## Ag3PS4 (silver thiophosphate) [P-43m], under biaxial strain of +0.5% in the (111) plane
HSE06 hybrid DFT results
theoretical band gap: 1.2 eV
experimental value: unstrained Ag3PS4 (Pmn21): band gap = 2.43 eV (powder, diffuse reflectance)

## MgTa2Zr [P4mm]
sX-LDA results
theoretical band gap: 0.0 eV